[DFT (PBEsol)] Mo2N (R-3m, no. 166): basal-plane ρλ = 8.615 10⁻¹⁶ Ω m², c-axis resistivity–mean free path product = 12.21 10⁻¹⁶ Ω m²
[PET-OMAD-S (machine-learned potential)] Ta3TiV2C6 (P3m1, no. 156): formation energy from the elements = -0.7 eV per atom
[mBJ] LiLuNiSn (F-43m, no. 216), biaxial ε∥ = +1%, (001) plane: calculated E_gap = 0.3 eV
[SevenNet-l3i5 (machine-learned potential)] PdAu4Sn (C2/m): GH = 10.12 GPa, Young's modulus E in the Hill approximation = 29.47 GPa, ν (Hill average) = 0.457, longitudinal wave speed cL in a polycrystal = 2.893 km s⁻¹, shear sound speed (polycrystalline) = 0.817 km s⁻¹, θD from elastic constants = 104.9 K
[HSE06 hybrid DFT] TaGe (I41md), on the lattice of TaP (remark: without LO-TO splitting): top zone-centre optical mode = 321 cm-1
[HSE06 hybrid DFT] BeMgSn2Sb4 (I-42m): mean atomic volume = 31 Å3/atom
[HSE06 hybrid DFT] ordered Cd0.25Zn0.75Se (Pmm2, no. 25): calculated E_gap = 2.0 eV [lab value: Cd0.25Zn0.75Se (alloy, F-43m): band gap = 2.46 eV (film, 15 K, photoluminescence)]
[DFT (PBEsol)] TaPbSe2 (P-6m2, no. 187): mean atomic volume = 24 Å3/atom [lab value: volume = 23.96 Å³/atom (diffraction)]
[PET-OMat-S (machine-learned potential)] ZrCu4Ga (F-43m, no. 216): mean atomic volume = 14 Å3/atom
[DFT (PBEsol)] W2Ru2CN (Imm2): mean atomic volume = 12 Å3/atom
[DFT-LDA] ordered LaIn0.5Ga0.5O3 (R-3, no. 148): highest Γ-point phonon frequency of the simulation cell = 684.6 cm-1
[HSE06 hybrid DFT] Rb2Au6SiGe (R3m): formation energy from the elements = -0.2 eV per atom